Relaxed structures from a DFT study of K on Zr's site in Pb2ZrTiO6 (R3m)

They can include metastable forms and reference structures, such as a clean host or a free molecule. Learned potentials proposed many of the starting structures, and made any amorphous part.

A periodic cell (1 K, 36 O, 12 Pb, 6 Ti and 5 Zr atoms, charge +1), relaxed in DD-RSH-CAM with forces of up to 0.11 eV/Å left:
60
Lattice="5.7339 -6.621 -4.7477 -2.867 8.2762 -4.7477 5.7339 6.621 4.7477" pbc="T T T"
O 3.805 2.462 -7.408
Pb 2.627 4.591 -7.23
Ti 2.95 1.571 -6.114
O 5.791 -1.642 -5.338
O 1.295 5.759 -5.299
O 2.673 3.322 -5.163
O 4.11 5.954 -5.202
O 4.196 0.808 -5.095
O 7.026 5.951 -5.1
Pb 5.886 3.1 -4.82
Pb 0.194 3.226 -4.815
Pb 5.626 -6.374 -4.668
Zr 5.767 -0.032 -3.874
Zr 2.945 4.877 -3.771
Zr 8.639 5.027 -3.843
K 0.276 9.511 -3.486
O 1.714 -0.785 -3.025
O 7.089 4.054 -3.034
O 6.972 9.095 -2.997
O 7.346 -0.866 -2.855
O 0.188 1.738 -2.883
O 5.842 1.72 -2.851
O 1.273 4.229 -2.869
O 2.571 6.759 -2.815
O 4.414 -0.962 -2.737
O 4.336 4.06 -2.651
O 8.452 6.644 -2.699
O 4.18 8.874 -2.671
Pb 5.983 6.823 -2.573
Pb 0.188 6.306 -2.458
Pb 8.625 1.641 -2.424
Pb 2.691 1.428 -2.326
Pb 2.34 11.858 -2.123
Ti 2.77 -1.769 -1.622
Ti 5.914 3.49 -1.638
Ti 0.021 3.237 -1.508
Ti 2.981 8.1 -1.452
Ti 8.368 -1.627 -1.398
O 2.478 10.009 -0.875
O 7.409 2.672 -0.781
O 4.04 12.355 -0.813
O 2.856 -0.204 -0.717
O 6.045 5.056 -0.682
O 8.487 0.085 -0.614
O 10.143 2.43 -0.592
O 1.444 2.576 -0.592
O 1.278 7.618 -0.642
O 6.995 7.632 -0.625
Pb 5.367 -0.451 -0.52
O 4.155 7.391 -0.364
O 4.737 2.709 -0.215
Pb 8.678 4.818 -0.12
Pb 2.769 4.5 0.093
Zr 5.817 6.577 0.788
Zr 8.206 1.611 0.858
O 5.474 2.34 0.918
O 8.591 3.385 1.77
O 4.326 10.696 1.859
O 4.59 5.53 1.981
O 3.022 3.524 2.173

A periodic cell (1 K, 36 O, 12 Pb, 6 Ti and 5 Zr atoms, charge -1), relaxed in DD-RSH-CAM with forces of up to 0.10 eV/Å left:
60
Lattice="5.7339 -6.621 -4.7477 -2.867 8.2762 -4.7477 5.7339 6.621 4.7477" pbc="T T T"
O 3.899 2.496 -7.453
Pb 3.19 4.74 -7.248
Ti 2.885 1.622 -6.149
O 5.716 -1.655 -5.287
O 4.188 5.864 -5.267
O 4.196 0.849 -5.191
O 2.705 3.292 -5.173
O 1.348 5.773 -5.231
O 7.066 5.82 -5.191
Pb 0.255 3.257 -4.797
Pb 5.825 3.284 -4.67
Zr 5.664 -0.006 -3.878
Zr 8.661 4.921 -3.889
Zr 2.935 4.968 -3.826
K 0.518 9.511 -3.348
O 7.064 4.114 -2.897
O 4.438 4.163 -2.881
O 2.674 6.816 -2.875
O 3.962 9.143 -2.89
O 4.191 -0.874 -2.79
O 7.158 -0.746 -2.819
O 5.797 1.773 -2.843
O 1.294 4.231 -2.84
O 8.486 6.643 -2.788
O 6.983 8.952 -2.735
Pb 6.068 6.636 -2.516
Pb 8.489 1.581 -2.426
Pb 0.154 6.277 -2.434
Pb 2.676 1.453 -2.286
Ti 2.948 -1.72 -1.488
Ti 8.698 -1.692 -1.516
Ti -0.105 3.194 -1.465
Ti 5.791 3.354 -1.492
Ti 2.988 8.174 -1.422
O 4.054 2.757 -0.76
O 7.464 2.68 -0.691
O 1.344 7.536 -0.673
O 2.673 -0.122 -0.629
O 1.349 2.57 -0.585
O 2.7 9.895 -0.615
O 8.361 0.019 -0.525
O 10.099 2.368 -0.452
O 5.81 4.946 -0.531
O 4.258 7.45 -0.481
O 7.082 7.437 -0.506
O 4.263 12.362 -0.528
Pb 5.976 -0.307 -0.345
O 5.162 2.253 -0.067
Pb 2.635 4.627 0.019
Pb 8.499 4.873 -0.033
Pb 0.293 0.088 0.061
Zr 8.536 1.593 0.904
Zr 5.672 6.572 0.892
O 8.427 3.379 1.899
O 7.17 5.696 1.864
O 5.799 8.362 1.907
O 2.651 3.549 2.012
O 4.196 5.764 2.01
O 4.324 10.681 1.962
Pb 5.972 3.372 2.336

A periodic cell (1 K, 36 O, 12 Pb, 6 Ti and 5 Zr atoms, charge -2, net moment 1 μB), relaxed in DD-RSH-CAM with forces of up to 0.10 eV/Å left:
60
Lattice="5.7339 -6.621 -4.7477 -2.867 8.2762 -4.7477 5.7339 6.621 4.7477" pbc="T T T"
O 3.878 2.563 -7.53
Ti 2.888 1.671 -6.228
O 5.714 -1.644 -5.298
O 4.289 0.867 -5.314
O 7.101 5.84 -5.273
O 4.228 5.884 -5.286
O 2.769 3.288 -5.24
O 1.352 5.845 -5.218
Pb 0.069 3.333 -4.739
Pb 5.779 3.318 -4.713
Zr 5.67 -0.001 -3.904
Zr 2.899 4.935 -3.932
Zr 8.602 4.99 -3.927
O 5.825 1.797 -2.976
O 4.418 4.098 -2.965
O 4.139 -0.875 -2.877
O 7.08 4.135 -2.942
O 1.312 4.228 -2.878
O 8.639 6.705 -2.894
O 1.711 8.206 -2.895
O 4.153 9.159 -2.937
O 7.168 -0.667 -2.806
O 3.067 6.65 -2.78
O 7.033 8.938 -2.736
Pb 6.076 -3.433 -2.545
Pb 8.357 1.527 -2.48
Pb 0.013 6.39 -2.476
Pb 5.857 6.738 -2.424
Pb 2.843 1.697 -2.211
Ti 2.951 -1.681 -1.527
Ti 8.651 -1.647 -1.479
Ti -0.075 3.271 -1.495
Ti 5.744 3.385 -1.527
Ti 2.902 8.21 -1.397
O 4.377 2.549 -0.76
O 2.626 -0.108 -0.703
O 8.47 0.057 -0.554
O 7.162 2.533 -0.62
O 1.335 2.558 -0.642
O 5.721 4.982 -0.576
O 4.406 7.504 -0.57
O 2.763 9.89 -0.621
O 4.263 12.334 -0.634
O 10.061 2.492 -0.502
O 7.191 7.344 -0.541
O 1.554 7.359 -0.444
Pb 5.947 -0.025 -0.095
Pb 0.298 0.083 -0.01
Pb 2.8 4.886 0.046
Pb 8.499 5.02 -0.033
Zr 8.665 1.637 0.861
Zr 5.693 6.652 0.884
K 3.171 1.585 1.109
O 7.127 5.615 1.802
O 4.38 10.759 1.841
O 8.461 3.394 1.86
O 4.148 5.831 1.894
O 5.757 8.416 1.864
O 2.584 3.69 1.971
Pb 6.064 3.355 2.226

A periodic cell (1 K, 36 O, 12 Pb, 6 Ti and 5 Zr atoms, net moment 1 μB), relaxed in DD-RSH-CAM with forces of up to 0.11 eV/Å left:
60
Lattice="5.7339 -6.621 -4.7477 -2.867 8.2762 -4.7477 5.7339 6.621 4.7477" pbc="T T T"
O 3.865 2.485 -7.449
Pb 3.157 4.718 -7.23
Ti 2.884 1.603 -6.148
O 5.779 -1.659 -5.261
O 4.17 5.904 -5.261
O 4.2 0.837 -5.187
O 2.719 3.295 -5.174
O 1.339 5.766 -5.206
O 7.052 5.788 -5.164
Pb 0.276 3.231 -4.814
Pb 5.824 3.294 -4.7
Zr 5.63 0.018 -3.859
Zr 8.693 4.931 -3.877
Zr 2.949 4.943 -3.812
K 0.467 9.479 -3.306
O 7.211 -0.721 -2.882
O 7.095 4.104 -2.896
O 4.492 4.174 -2.91
O 2.692 6.819 -2.886
O 3.949 9.156 -2.91
O 4.207 -0.899 -2.776
O 5.825 1.776 -2.839
O 1.325 4.211 -2.819
O 8.474 6.643 -2.764
O 6.957 8.956 -2.709
Pb 6.066 6.688 -2.538
Pb 8.485 1.488 -2.446
Pb 0.167 6.251 -2.447
Pb 2.55 1.393 -2.336
Ti 5.91 3.406 -1.574
Ti 2.967 -1.722 -1.478
Ti 8.715 -1.716 -1.497
Ti -0.108 3.188 -1.456
Ti 2.993 8.166 -1.417
O 4.122 2.766 -0.789
O 7.439 2.657 -0.704
O 1.371 7.552 -0.672
O 2.665 -0.134 -0.62
O 1.334 2.533 -0.583
O 2.735 9.903 -0.612
O 8.368 0.01 -0.52
O 5.856 4.919 -0.53
O 4.262 7.436 -0.475
O 7.077 7.45 -0.495
O 4.246 12.367 -0.544
O 10.097 2.39 -0.428
Pb 5.996 -0.334 -0.269
O 5.056 2.26 -0.053
Pb 0.301 0.079 0.046
Pb 8.522 4.894 -0.015
Pb 2.526 4.686 0.072
Zr 8.548 1.606 0.885
Zr 5.655 6.539 0.879
O 7.21 5.748 1.85
O 8.406 3.382 1.902
O 5.823 8.341 1.919
O 2.628 3.543 2.042
O 4.209 5.75 2.034
O 4.361 10.712 1.973
Pb 5.998 3.318 2.375

A periodic cell (1 K, 36 O, 12 Pb, 6 Ti and 5 Zr atoms, charge +1), relaxed in DD-RSH-CAM:
60
Lattice="5.7339 -6.621 -4.7477 -2.867 8.2762 -4.7477 5.7339 6.621 4.7477" pbc="T T T"
O 1.711 2.647 -7.587
O 4.058 1.7 -7.528
Ti 2.843 1.736 -6.15
O 7.031 5.507 -5.441
O 1.363 5.643 -5.271
O 4.208 6.081 -5.284
O 5.885 -1.663 -5.198
O 4.101 0.633 -5.2
O 3.143 3.28 -5.214
Pb 5.655 3.353 -4.827
Zr 8.595 4.85 -3.962
Zr 5.674 0.149 -3.917
Zr 2.84 5.036 -3.896
O 5.356 1.928 -2.965
O 4.793 4.66 -2.965
O 8.001 -2.636 -2.88
O 7.506 0.036 -2.936
O 7.534 3.415 -2.905
O -1.255 4.437 -2.856
O 7.696 6.34 -2.885
O 2.632 6.673 -2.856
O 4.788 8.352 -2.95
O 2.246 9.255 -2.863
O 4.451 -1.045 -2.821
O 1.417 3.934 -2.847
Pb -0.043 6.639 -2.555
Pb 5.721 -3.117 -2.501
Pb 8.645 1.673 -2.256
Pb 5.717 6.557 -2.251
Pb 2.834 1.633 -2.216
Ti 2.858 -1.693 -1.484
Ti 8.656 -1.668 -1.494
Ti 5.781 3.243 -1.519
Ti -0.023 3.476 -1.509
Ti 2.829 8.22 -1.52
O 8.925 0.113 -0.711
O 1.062 2.287 -0.726
O 9.798 2.688 -0.671
O 4.28 2.824 -0.715
O 6.058 4.979 -0.657
O 4.276 7.089 -0.695
O 1.274 7.7 -0.686
O 2.988 -0.145 -0.637
O 7.032 2.225 -0.558
O 6.985 7.616 -0.57
O 3.232 9.829 -0.533
O 4.233 12.499 -0.521
Pb 5.724 -0.01 -0.073
Pb 0.184 0.078 -0.054
Pb 2.882 4.944 -0.079
Pb 8.593 5.009 -0.061
Pb 5.682 9.934 -0.08
Zr 8.742 1.574 0.908
Zr 5.701 6.578 0.895
K 2.876 1.713 1.17
O 4.356 5.478 1.808
O 4.994 8.327 1.752
O 8.402 3.288 1.902
O 7.32 5.843 1.866
Pb 5.844 3.298 2.222

A periodic cell (1 K, 36 O, 12 Pb, 6 Ti and 5 Zr atoms, charge -2, net moment 1 μB), relaxed in DD-RSH-CAM with forces of up to 0.10 eV/Å left:
60
Lattice="5.7339 -6.621 -4.7477 -2.867 8.2762 -4.7477 5.7339 6.621 4.7477" pbc="T T T"
O 3.877 2.564 -7.542
Ti 2.893 1.661 -6.23
O 5.74 -1.643 -5.295
O 4.3 0.882 -5.309
O 2.782 3.306 -5.254
O 7.088 5.844 -5.254
O 4.211 5.921 -5.275
O 1.35 5.872 -5.203
Pb 0.063 3.306 -4.739
Pb 5.798 3.312 -4.717
Zr 5.666 -0.012 -3.903
Zr 2.905 4.928 -3.938
Zr 8.601 5.01 -3.92
O 5.832 1.797 -2.96
O 4.432 4.104 -2.971
O 4.143 -0.862 -2.86
O 7.092 4.127 -2.949
O 1.327 4.23 -2.873
O 8.642 6.704 -2.866
O 1.723 8.168 -2.9
O 4.148 9.178 -2.925
O 8.303 -2.939 -2.759
O 7.163 -0.657 -2.79
O 3.101 6.627 -2.737
O 7.027 8.946 -2.727
Pb 6.051 -3.447 -2.527
Pb 8.317 1.54 -2.494
Pb 0.023 6.391 -2.487
Pb 5.849 6.759 -2.42
Pb 2.837 1.689 -2.218
Ti 2.95 -1.681 -1.532
Ti 8.661 -1.633 -1.49
Ti -0.087 3.275 -1.498
Ti 5.743 3.397 -1.53
Ti 2.902 8.207 -1.398
O 4.355 2.603 -0.757
O 2.613 -0.101 -0.701
O 1.346 2.568 -0.639
O 7.17 2.561 -0.614
O 5.743 5 -0.584
O 4.427 7.541 -0.562
O 2.755 9.907 -0.637
O 4.261 12.332 -0.629
O 8.456 0.066 -0.545
O 10.083 2.489 -0.488
O 7.206 7.359 -0.531
O 1.558 7.39 -0.423
Pb 5.962 -0.086 -0.122
Pb 0.308 0.122 -0.028
Pb 2.755 4.821 0.023
Pb 8.445 5.026 -0.038
Zr 8.655 1.639 0.861
Zr 5.673 6.636 0.889
K 3.193 1.573 1.125
O 7.136 5.627 1.797
O 4.385 10.75 1.843
O 8.47 3.398 1.873
O 4.151 5.816 1.914
O 5.773 8.409 1.873
Pb 6.063 3.303 2.244

A periodic cell (36 O, 12 Pb, 6 Ti and 6 Zr atoms), relaxed in HSE06 with forces of up to 0.12 eV/Å left:
60
Lattice="5.7339 -6.621 -4.7477 -2.867 8.2762 -4.7477 5.7339 6.621 4.7477" pbc="T T T"
O 4.181 2.529 -7.62
Ti 2.873 1.636 -6.221
O 5.723 -1.655 -5.317
O 4.327 0.868 -5.309
O 2.834 3.298 -5.318
O 4.329 5.742 -5.323
O 1.425 5.829 -5.277
O 7.173 5.834 -5.282
Pb 0.027 3.345 -4.731
Pb 5.776 3.293 -4.734
Pb -2.797 8.262 -4.735
Pb 2.931 8.273 -4.733
Zr 5.691 -0.025 -3.856
Zr 2.899 4.961 -3.86
Zr 8.618 4.954 -3.841
O 7.225 -0.88 -2.882
O 4.157 -0.843 -2.854
O 5.849 1.732 -2.874
O 4.368 4.006 -2.864
O 1.361 4.124 -2.879
O 7.077 4.127 -2.855
O 2.947 6.704 -2.874
O 8.702 6.72 -2.867
O 7.205 8.965 -2.852
O 4.207 9.09 -2.866
O 1.5 8.996 -2.846
Pb 5.884 -3.382 -2.426
Pb 8.451 1.569 -2.431
Pb 2.825 1.72 -2.399
Pb 0.043 6.573 -2.408
Pb 5.737 6.677 -2.401
Ti 2.925 -1.651 -1.462
Ti 8.651 -1.681 -1.469
Ti -0.033 3.28 -1.469
Ti 5.737 3.33 -1.466
Ti 2.863 8.292 -1.464
O 8.518 -0.005 -0.572
O 4.33 2.438 -0.564
O 1.46 2.527 -0.566
O 7.183 2.514 -0.556
O 1.476 7.407 -0.552
O 4.329 7.47 -0.569
O 4.324 12.369 -0.561
O 2.793 -0.011 -0.547
O 10.085 2.457 -0.517
O 5.712 4.944 -0.549
O 7.213 7.393 -0.549
O 2.84 9.913 -0.535
Pb 2.809 4.979 0.008
Pb 8.543 4.972 0.015
Zr 2.921 1.646 0.896
Zr 8.635 1.648 0.891
Zr 5.704 6.633 0.902
O 2.843 3.407 1.884
O 8.565 3.392 1.888
O 7.176 5.67 1.881
O 4.187 5.769 1.896
O 5.807 8.377 1.894
O 4.396 10.695 1.893
Pb 5.91 3.373 2.316

A periodic cell (36 O, 12 Pb, 6 Ti and 6 Zr atoms), relaxed in DD-RSH-CAM with forces of up to 0.12 eV/Å left:
60
Lattice="5.7339 -6.621 -4.7477 -2.867 8.2762 -4.7477 5.7339 6.621 4.7477" pbc="T T T"
O 4.199 2.479 -7.639
Pb 3.007 4.891 -7.158
Ti 2.867 1.626 -6.235
O 5.758 -1.662 -5.331
O 4.306 0.832 -5.329
O 2.861 3.289 -5.345
O 1.402 5.793 -5.303
O 4.309 5.767 -5.344
O 7.15 5.807 -5.299
Pb 0.035 3.344 -4.719
Pb 5.787 3.287 -4.727
Pb -2.796 8.259 -4.727
Pb 2.923 8.264 -4.722
Zr 5.67 -0.038 -3.871
Zr 2.904 4.955 -3.871
Zr 8.619 4.951 -3.847
O 4.159 -0.891 -2.87
O 7.235 -0.841 -2.903
O 5.817 1.726 -2.898
O 4.391 4.034 -2.882
O 1.381 4.084 -2.902
O 7.093 4.084 -2.875
O 2.906 6.697 -2.894
O 8.645 6.714 -2.882
O 1.514 9.008 -2.868
O 4.222 9.045 -2.884
O 7.22 8.994 -2.866
Pb 8.388 1.544 -2.437
Pb 2.792 1.715 -2.383
Pb 0.054 6.589 -2.396
Pb 5.726 6.677 -2.392
Ti 2.924 -1.654 -1.48
Ti 8.653 -1.687 -1.479
Ti -0.052 3.28 -1.478
Ti 5.718 3.327 -1.481
Ti 2.867 8.303 -1.478
O 2.817 -0.018 -0.575
O 8.539 -0.012 -0.587
O 1.439 2.495 -0.587
O 4.302 2.464 -0.584
O 7.154 2.482 -0.58
O 5.738 4.938 -0.571
O 1.459 7.429 -0.583
O 4.31 7.439 -0.586
O 7.192 7.413 -0.571
O 2.863 9.904 -0.551
O 4.298 12.39 -0.583
O 10.069 2.488 -0.525
Pb 2.79 4.984 0.012
Pb 8.499 4.956 0.009
Zr 2.913 1.648 0.89
Zr 8.635 1.639 0.873
Zr 5.684 6.637 0.893
O 2.794 3.406 1.869
O 8.511 3.384 1.871
O 4.194 5.73 1.879
O 7.173 5.681 1.853
O 5.77 8.372 1.882
O 4.414 10.715 1.88
Pb 5.92 3.389 2.316

A periodic cell (1 K, 36 O, 12 Pb, 6 Ti and 5 Zr atoms, charge -2, net moment 1 μB), relaxed in HSE06 with forces of up to 0.12 eV/Å left:
60
Lattice="5.7339 -6.621 -4.7477 -2.867 8.2762 -4.7477 5.7339 6.621 4.7477" pbc="T T T"
O 3.862 2.576 -7.548
Ti 2.884 1.665 -6.237
O 5.724 -1.644 -5.283
O 4.314 0.882 -5.325
O 7.096 5.841 -5.274
O 4.218 5.888 -5.284
O 2.758 3.29 -5.243
O 1.353 5.863 -5.196
Pb 0.071 3.321 -4.763
Pb 5.783 3.318 -4.724
Zr 5.682 0.003 -3.907
Zr 2.893 4.931 -3.936
Zr 8.6 4.989 -3.933
K 0.327 9.844 -3.604
O 5.831 1.802 -2.963
O 4.409 4.091 -2.958
O 4.143 -0.852 -2.865
O 7.079 4.14 -2.932
O 1.314 4.224 -2.862
O 8.642 6.706 -2.888
O 1.712 8.122 -2.914
O 4.116 9.175 -2.933
O 7.167 -0.657 -2.778
O 3.119 6.619 -2.743
O 7.011 8.933 -2.713
Pb 6.05 -3.428 -2.578
Pb 8.374 1.536 -2.504
Pb -0.008 6.403 -2.502
Pb 5.856 6.73 -2.438
Pb 2.844 1.698 -2.23
Ti 2.947 -1.67 -1.524
Ti 8.642 -1.643 -1.491
Ti -0.069 3.274 -1.489
Ti 5.747 3.38 -1.522
Ti 2.908 8.22 -1.41
O 2.61 -0.098 -0.688
O 4.377 2.545 -0.745
O 7.179 2.545 -0.606
O 1.353 2.568 -0.623
O 5.716 4.985 -0.568
O 4.431 7.543 -0.566
O 2.733 9.908 -0.634
O 4.261 12.333 -0.627
O 8.467 0.063 -0.542
O 10.076 2.479 -0.484
O 7.211 7.322 -0.529
O 1.568 7.37 -0.429
Pb 5.937 -0.051 -0.138
Pb 0.283 0.109 -0.042
Pb 2.794 4.861 0.003
Pb 8.498 5.018 -0.047
Zr 8.643 1.638 0.867
Zr 5.691 6.65 0.879
O 7.129 5.61 1.814
O 4.368 10.732 1.841
O 8.479 3.398 1.871
O 4.15 5.828 1.895
O 5.788 8.405 1.877
O 2.572 3.687 1.958
Pb 6.044 3.366 2.215

A periodic cell (1 K, 36 O, 12 Pb, 6 Ti and 5 Zr atoms, charge -3), relaxed in HSE06:
60
Lattice="5.7339 -6.621 -4.7477 -2.867 8.2762 -4.7477 5.7339 6.621 4.7477" pbc="T T T"
O 3.879 2.579 -7.55
Ti 2.873 1.662 -6.238
O 5.733 -1.65 -5.26
O 4.36 0.896 -5.338
O 2.77 3.283 -5.263
O 4.266 5.83 -5.276
O 7.147 5.824 -5.297
O 1.371 5.854 -5.206
Pb 5.811 3.331 -4.765
Pb 0.053 3.346 -4.732
Pb 2.928 8.212 -4.662
Zr 5.65 -0.014 -3.882
Zr 2.909 4.936 -3.886
Zr 8.637 5.002 -3.886
O 5.916 1.8 -3.013
O 4.44 4.027 -2.973
O 4.124 -0.854 -2.867
O 1.336 4.173 -2.868
O 7.099 4.158 -2.924
O 8.695 6.733 -2.891
O 4.178 9.112 -2.881
O 7.191 -0.657 -2.802
O 3.131 6.589 -2.815
O 1.624 8.567 -2.737
O 7.049 8.936 -2.733
Pb 6.036 -3.445 -2.515
Pb 8.371 1.525 -2.479
Pb 0.149 6.637 -2.411
Pb 5.71 6.684 -2.432
Pb 2.803 1.698 -2.281
Ti 2.944 -1.695 -1.524
Ti 8.635 -1.66 -1.463
Ti -0.08 3.32 -1.484
Ti 5.76 3.351 -1.548
Ti 2.864 8.283 -1.456
O 4.434 2.425 -0.834
O 2.595 -0.123 -0.707
O 1.34 2.537 -0.688
O 7.209 2.551 -0.597
O 5.718 4.953 -0.582
O 4.403 7.447 -0.591
O 4.273 12.307 -0.632
O 8.488 0.049 -0.541
O 10.073 2.492 -0.472
O 1.547 7.266 -0.496
O 7.232 7.325 -0.517
O 2.824 9.869 -0.499
Pb 8.448 4.959 -0.061
Pb 0.242 0.094 -0.013
Pb 2.761 5.008 0.04
Zr 8.653 1.618 0.865
Zr 5.687 6.664 0.859
K 3.049 1.693 0.956
O 7.102 5.563 1.803
O 8.484 3.385 1.866
O 4.165 5.812 1.888
O 5.753 8.396 1.855
O 4.394 10.735 1.871
O 2.568 3.71 1.968
Pb 5.984 3.412 2.251

A periodic cell (1 K, 36 O, 12 Pb, 6 Ti and 5 Zr atoms, charge -3), relaxed in DD-RSH-CAM with forces of up to 0.12 eV/Å left:
60
Lattice="5.7339 -6.621 -4.7477 -2.867 8.2762 -4.7477 5.7339 6.621 4.7477" pbc="T T T"
O 3.883 2.559 -7.535
Ti 2.861 1.66 -6.232
O 5.729 -1.643 -5.279
O 4.345 0.882 -5.344
O 2.782 3.275 -5.27
O 4.279 5.816 -5.283
O 7.154 5.828 -5.306
O 1.373 5.844 -5.228
Pb 5.809 3.327 -4.742
Pb 0.057 3.358 -4.704
Pb 2.922 8.22 -4.617
Zr 5.638 -0.017 -3.882
Zr 2.911 4.93 -3.892
Zr 8.637 5.004 -3.884
O 5.903 1.79 -3.015
O 4.447 4.039 -2.983
O 4.119 -0.874 -2.881
O 7.1 4.146 -2.94
O 1.336 4.172 -2.885
O 8.682 6.727 -2.896
O 4.198 9.102 -2.878
O 7.189 -0.662 -2.824
O 3.124 6.591 -2.841
O 7.062 8.945 -2.753
O 1.65 8.587 -2.722
Pb 6.071 -3.455 -2.497
Pb 8.355 1.518 -2.458
Pb 0.156 6.657 -2.384
Pb 5.711 6.687 -2.416
Pb 2.806 1.697 -2.247
Ti 5.76 3.361 -1.557
Ti 2.946 -1.713 -1.53
Ti 8.64 -1.654 -1.45
Ti -0.093 3.326 -1.492
Ti 2.878 8.284 -1.44
O 4.428 2.462 -0.837
O 2.609 -0.136 -0.725
O 1.318 2.537 -0.695
O 8.492 0.053 -0.552
O 7.197 2.551 -0.615
O 5.728 4.958 -0.601
O 4.397 7.427 -0.594
O 4.276 12.308 -0.638
O 10.063 2.505 -0.486
O 1.537 7.283 -0.506
O 7.213 7.334 -0.528
O 2.838 9.866 -0.506
Pb 0.254 0.085 0.012
Pb 8.444 4.964 -0.036
Pb 2.76 5.002 0.077
Zr 8.659 1.621 0.86
Zr 5.682 6.668 0.867
K 3.05 1.688 0.958
O 7.09 5.56 1.789
O 5.737 8.401 1.849
O 8.472 3.384 1.857
O 4.159 5.814 1.886
O 4.397 10.743 1.861
O 2.585 3.717 1.981
Pb 5.986 3.411 2.265

A periodic cell (1 K, 36 O, 12 Pb, 6 Ti and 5 Zr atoms, charge -2, net moment 1 μB), relaxed in DD-RSH-CAM:
60
Lattice="5.7339 -6.621 -4.7477 -2.867 8.2762 -4.7477 5.7339 6.621 4.7477" pbc="T T T"
O 3.857 2.522 -7.489
Ti 2.882 1.653 -6.178
O 5.809 -1.604 -5.349
O 1.331 5.76 -5.265
O 7.099 5.778 -5.264
O 4.22 5.906 -5.293
O 4.202 0.835 -5.234
O 2.75 3.306 -5.25
Pb 0.1 3.362 -4.791
Pb 3.054 8.152 -4.812
Pb 5.809 3.283 -4.698
Pb -2.716 8.258 -4.642
Zr 5.664 -0.046 -3.93
Zr 8.634 4.942 -3.885
Zr 2.939 4.965 -3.906
K 0.225 9.713 -3.645
O 5.808 1.76 -2.954
O 4.191 -0.957 -2.915
O 7.229 -0.639 -2.863
O 4.453 4.125 -2.948
O 7.11 4.076 -2.895
O 1.323 4.212 -2.899
O 2.751 6.685 -2.873
O 8.539 6.7 -2.857
O 2.337 9.304 -2.853
O -1.279 4.232 -2.842
O 4.35 8.882 -2.843
O 7.047 8.949 -2.83
Pb 6.029 -3.492 -2.506
Pb 8.289 1.48 -2.527
Pb 0.206 6.325 -2.512
Pb 5.874 6.764 -2.442
Pb 2.839 1.641 -2.217
Ti 2.928 -1.714 -1.537
Ti 8.662 -1.662 -1.505
Ti -0.076 3.26 -1.527
Ti 5.743 3.386 -1.507
Ti 2.923 8.255 -1.378
O 2.74 -0.119 -0.746
O 1.391 2.637 -0.655
O 4.299 2.652 -0.737
O 8.497 0.037 -0.579
O 7.119 2.442 -0.588
O 4.329 7.375 -0.551
O 7.112 7.415 -0.552
O 1.391 7.555 -0.627
O 4.244 12.396 -0.6
O 10.089 2.535 -0.465
O 5.8 4.95 -0.54
O 2.968 9.826 -0.371
Pb 2.791 4.624 -0.056
Pb 8.467 5.046 -0.023
Zr 8.657 1.686 0.791
Zr 5.65 6.661 0.888
O 7.173 5.681 1.787
O 8.41 3.371 1.854
O 5.733 8.432 1.878
O 2.589 3.636 1.97
O 4.244 5.733 1.975
Pb 5.895 3.508 2.24
